Computed values

Sr$_{2}$Pd$_{4}$As$_{2}$SbP in No. 99, SL with (m, n) = (1, 1) | MACE-MPA-0 (machine-learned potential) | volume 20.7 Å³ per atom
NbTiN2 in P-3m1 | PW91 | volume 10.4 Å³ per atom
ZnPbHg$_{2}$S$_{2}$Te$_{2}$ in No. 156, SL with (m, n) = (1, 1) | PET-MAD-S 1.6 (machine-learned potential) | volume 30.7 Å³ per atom
rock-salt SrS in Fm-3m | GGA-PBE | volume 27.8 Å³ per atom [experimental value: volume 27.27 Å³/atom (diffraction)]
Mg$_{2}$LiAu in No. 164, SL with (m, n) = (3, 3) | GGA-PBEsol | volume 18.0 Å³ per atom
LuAuSn in No. 186 | PET-OMAD-S (machine-learned potential) | volume 22.1 Å³ per atom [experimental value: LuAuSn (F-43m): volume 23.58 Å³/atom (diffraction)]
Ni$_{2}$MnFe in No. 187, SL with (m, n) = (4, 4) | MEAM (force field) | volume 11.6 Å³ per atom
PdPtNi2Zn4 in Pmmm, 1 + 1 superlattice | GGA-PBEsol | volume 12.7 Å³ per atom
Ti$_{2}$TaNbRu$_{4}$ in No. 123, SL with (m, n) = (2, 2) | GGA-PBEsol | volume 14.8 Å³ per atom
rock-salt ZrN in Fm-3m | PET-OMat-S (machine-learned potential) | volume 12.1 Å³ per atom [experimental value: volume 11.99 Å³/atom (diffraction)]
bcc Cr | SCAN | volume 11.1 Å³ per atom [experimental value: volume 11.99 Å³/atom (diffraction)]
Cs$_{2}$SnGeI$_{4}$Br$_{2}$ in No. 47, SL with (m, n) = (1, 1) | GGA-PBEsol | volume 40.0 Å³ per atom
diamond-cubic Ge in Fd-3m | PET-OMat-S (machine-learned potential) | volume 24.0 Å³ per atom [experimental value: volume 22.64 Å³/atom (298 K, diffraction)]
ZnCdHg2S2Te2 in P3m1, 2 + 2 superlattice | Stillinger-Weber (force field) | volume 27.8 Å³ per atom
Cs$_{4}$PdPtC$_{4}$ in No. 164, SL with (m, n) = (2, 2) | GGA-PBE | volume 30.2 Å³ per atom
Sn in No. 225 | LAK | volume 29.8 Å³ per atom [experimental value: Sn (I41/amd): volume 27.05 Å³/atom (diffraction)]
6R-TaSe$_{2}$ | PBE+D3(BJ) | volume 20.9 Å³ per atom [experimental value: TaSe2 (P63/mmc): volume 21.58 Å³/atom (diffraction)]
CoFe in No. 187 | SevenNet-l3i5 (machine-learned potential) | volume 11.0 Å³ per atom [experimental value: CoFe (Pm-3m): volume 11.66 Å³/atom (diffraction)]
Mg2Zn2SSeTe2 in P4mm, 1 + 1 superlattice | GGA-PBE | volume 22.8 Å³ per atom
Mn$_{2}$NiCuBiSb in No. 115, SL with (m, n) = (2, 2) | SevenNet-0 (machine-learned potential) | volume 19.0 Å³ per atom
Cd4SSeTe2 in Pm, No. 6 | MACE-MPA-0 (machine-learned potential) | volume 32.1 Å³ per atom
CaAlIn in Imma, 1 + 1 superlattice | r²SCAN | volume 23.9 Å³ per atom
TaSiC$_{2}$ in No. 186 | PET-OMAD-S (machine-learned potential) | volume 12.2 Å³ per atom
ScVAl$_{2}$Sb$_{2}$ in No. 22 | GGA-PBE | volume 19.3 Å³ per atom
Hf$_{2}$CN in No. 187 | PET-MAD-S 1.6 (machine-learned potential) | volume 12.1 Å³ per atom
TaNbCS in No. 44 | GGA-PBE | volume 13.5 Å³ per atom
SnGeTe$_{2}$ in No. 160, SL with (m, n) = (2, 2) | PET-OMat-S (machine-learned potential) | volume 30.8 Å³ per atom
Mg$_{4}$ZnCdAs$_{4}$ in No. 115, SL with (m, n) = (2, 2) | PET-OMat-S (machine-learned potential) | volume 21.1 Å³ per atom
HgZnSiSe$_{2}$S$_{2}$ in No. 5, SL with (m, n) = (1, 1) | GGA-PBEsol | volume 22.8 Å³ per atom
RuOs in No. 187, SL with (m, n) = (3, 3) | GGA-PBEsol | volume 13.6 Å³ per atom
Cd$_{3}$ZnTeSSe$_{2}$ in No. 6, SL with (m, n) = (3, 3) | Stillinger-Weber (force field) | volume 27.0 Å³ per atom
TaMo in No. 123, SL with (m, n) = (3, 3) | EAM (force field) | volume 16.7 Å³ per atom